Computed values

monoclinic C18H38N4O7 (C2, monoclinic) was studied in r2SCAN+rVV10, where its volume equals 8.1 Å³ per atom. Within r2SCAN+rVV10, orthorhombic InSn2Se3 (Immm, orthorhombic) is found to have a volume of 26.2 Å³ per atom. Within r2SCAN, monoclinic Ca3HfSi2O9 (P21/c, monoclinic) is found to have a volume of 13.0 Å³ per atom. Measurements on it find a volume of 12.97 Å³/atom (diffraction). cubic SrPd3Se4 (Pm-3n, cubic) was studied in r2SCAN, where its volume equals 22.1 Å³ per atom. Co(NH3)3(CN)3 (R-3) was studied in r2SCAN+rVV10, where its volume equals 9.3 Å³ per atom. Measurements on Co(NH3)3(CN)3 (R-3) find a volume of 9.75 Å³/atom (diffraction). Within r2SCAN+rVV10, hexagonal BaPdBi (P63/mmc, hexagonal) is found to have a volume of 31.2 Å³ per atom. rhombohedral Mn2Ti3Sb(PO4)6 (R3, rhombohedral) was studied in r2SCAN+U, where its volume equals 12.6 Å³ per atom. Within r2SCAN, Hf4TaRu5 (P4/mmm) is found to have a volume of 16.6 Å³ per atom. tetragonal V4W5Cr (P4/mmm, tetragonal) was studied in r2SCAN, where its volume equals 14.2 Å³ per atom. Within r2SCAN, CoGa3 (Cmcm) is found to have a volume of 14.2 Å³ per atom. Measurements on CoGa3 (P42/mnm) find a volume of 15.60 Å³/atom (diffraction). MgZn2-type DyRe2 was studied in r2SCAN, where its volume equals 18.5 Å³ per atom. Within r2SCAN+rVV10, Cs2Au2SeS (Amm2) is found to have a volume of 33.6 Å³ per atom. cubic CaZn2In (Fm-3m, cubic) was studied in r2SCAN, where its volume equals 20.2 Å³ per atom. Within r2SCAN+U, PbCdNiO4 (Imma) is found to have a volume of 13.3 Å³ per atom. Within r2SCAN, Ca2Zn4Ga3Al (P-4m2) is found to have a volume of 18.8 Å³ per atom. Sc2Ir5ZnSi2 (P4/mbm) was studied in r2SCAN, where its volume equals 15.0 Å³ per atom.